First-principles data

According to HSE06@PBE, InAl₂N₃ in P3m1 has a computed minimum vertical band gap of 1.660 eV.

At the r2SCAN+rVV10 level, Ga₂AlN₃ in P3m1 (P3m1 order with 17% unlike pairs) shows a computed minimum vertical band gap of 2.786 eV. As measured, Ga2AlN3 (alloy, P63mc) has a band gap of 4.09 eV (film, photoluminescence peak).